Computed values

formula; space group; case; theory; remark; result; measured
Sc2InAlN4; P4mm; -; HLE17; -; electron effective mass 0.37 m₀; -
AlMo2Rh; P4/mmm; -; LDA; doubtful: the average over energy may be far from the value at the Fermi level itself, and can even change the other way; mean density of states in a window of roughly ±0.2 eV centred on E_F 0.717 states/eV per atom; -
Ca2O6ScTa; P4/mmm; at the lattice parameters of Sr2ScTaO6; vdW-DF-C09; -; calculated minimum direct energy gap 2.049 eV; -
GaInN4Sc2; Ima2; under an applied pressure of 2.5 GPa; HSE06; -; average volume per atom 13.7 Å3/atom; -
ZnSe; P42/mnm; +0.75% biaxial strain in the (100) plane; r2SCAN; -; average volume per atom 24.1 Å3/atom; unstrained ZnSe (F-43m): volume = 22.76 Å³/atom (diffraction)
BrMgSbTe2; C2/m; -; PET-OMAD-S (machine-learned potential); -; average volume per atom 30.9 Å3/atom; -
CsF6HgSc; P312; -; SevenNet-0 (machine-learned potential); -; lowest zone-centre optic mode frequency (negative when imaginary) 45.71 cm⁻¹; -
Cu2B2SSe3; P1; -; MACE-MPA-0+D3(BJ) (machine-learned potential); -; "VRH shear modulus G 37.13 GPa; E_Hill 99.29 GPa; highest Γ-point phonon frequency of the simulation cell 572.9 cm⁻¹; total energy with respect to the C2 configuration with 50% unlike-atom pairs 3.156 meV/atom; Poisson's ratio from the Hill-averaged bulk and shear moduli 0.337; isotropic aggregate V_P 5.310 km s⁻¹"; -
In5N2P2Sb; R3m; under an applied pressure of 3 GPa; HSE06; -; calculated VBM–CBM gap 0.00 eV; -
CdI6K2Sn; R3; -; PBEsol; -; electron effective mass 0.36 m₀; -
BrCsI2Sn perovskite; P4/mmm; -; PBEsol; -; Debye temperature from elastic constants 133.4 K; -
CdS; R3m; -; HSE06; -; average volume per atom 25.6 Å3/atom; CdS (F-43m): volume = 24.81 Å³/atom (diffraction)
BaTi2O5; Pnma; -; r2SCAN; -; "lattice parameter a 10.28 Å; unit cell dimension b 3.925 Å; lattice parameter c 10.93 Å; density 4.716 g/cc; mean distance to the closest neighbouring atom 1.944 Å; shortest center-to-vertex distance in the Ba coordination polyhedron 2.722 Å"; "a = 10.238, b = 3.927, c = 10.928 Å (diffraction, on the paper's own axes); BaTi2O5 (monoclinic, C2): density = 5.2 g/cm³ (single crystal)"
Ti5VAlC3; R3m; -; PBEsol; -; net spin moment 0.02 μ_B/atom; -
Cd2Hg2SeTe3; P3m1; -; r2SCAN; -; "density 6.648 g/cc; mean distance to the closest neighbouring atom 2.777 Å; lattice parameter a 4.579 Å; lattice parameter c 14.96 Å; mean Hg-site bond distance (CN = 4) 2.806 Å"; -
Ru5RhCo10; C222; -; r2SCAN; doubtful; net spin moment 1.43 μ_B/atom; -